{"compound": "Cu₂MgGeTe₄", "space_group": "I4̄2m", "system": "As dopant on a Te site, doped with 12.5% arsenic", "method": "rev-vdW-DF2", "calculated HOMO-LUMO gap [eV]": 0.000}
{"compound": "Pb2Sn2Te3Se", "space_group": "Cm", "method": "rev-vdW-DF2", "average electron effective mass [m_0]": 0.19}
{"compound": "TlBiF₆", "space_group": "R3̄", "system": "Pb dopant on a Bi site, sublattice concentration 1/4", "method": "GGA-PBEsol", "remark": "doubtful: it relaxed to a cell whose proportions differ from the given one's by over 8%", "total magnetization of the cell [μ_B]": 0.990, "largest local magnetic moment (spin contribution) [μ_B]": 0.286}
{"compound": "InAgTi", "system": "(112̄0) thin film, ~9 Å thick, outermost Ag replaced by Au", "method": "GGA-PBEsol", "electron work function [eV]": 4.59}
{"compound": "Al₄CuPdCa₂", "space_group": "Amm2", "method": "HISS", "calculated band gap [eV]": 0.00}
{"compound": "Hg₃SeTe₂", "space_group": "Imm2", "system": "Au dopant on a Hg site (next to 2 Se and 2 Te), sublattice concentration 1/15", "method": "r2SCAN+SOC", "remark": "doubtful: it includes the strain energy of another functional's geometry", "substitution energy [eV]": 0.85}
{"compound": "Zr3Nb2Sn3", "space_group": "P63/mcm", "system": "In substituting for Sn, 1 in 12", "method": "r2SCAN+SOC", "N(E) within ~0.4 eV of E_F [states/eV per atom]": 0.625}
{"compound": "SnPdSe₄", "space_group": "C2/m", "method": "rVV10", "volume per atom [A^3/atom]": 24.3}
{"compound": "In5P3As2", "space_group": "C2", "system": "Pb substituting for In (site 3 of 3), 1 in 20", "measured": "In5P3As2 (alloy, F-43m): band gap = 0.93 eV (film, 4 K, photoluminescence)", "method": "HSE", "calculated largest E_g near the Fermi energy [eV]": 0.625, "calculated HOMO-LUMO gap [eV]": 0.000}
{"compound": "SnPb₂Mg₂S₅(112̄0) surface", "space_group": "R3m", "system": "5.9 Å thin film", "method": "vdW-DF2", "electron affinity χ [eV]": 4.23}
{"compound": "NiSr₂Ge₂", "space_group": "C2/m", "system": "neutral Ni-site vacancy, 30 atoms/cell", "method": "SOGGA11", "N(E) within ~0.4 eV of E_F [states/eV per atom]": 0.585}
{"compound": "Ir₂WV", "space_group": "P4/mmm", "system": "neutral Ir antisite on the vanadium site, 32-atom cell, μ_i = μ_i(pure element)", "method": "SevenNet-0 (machine-learned potential)", "formation energy E_f [eV]": 0.16}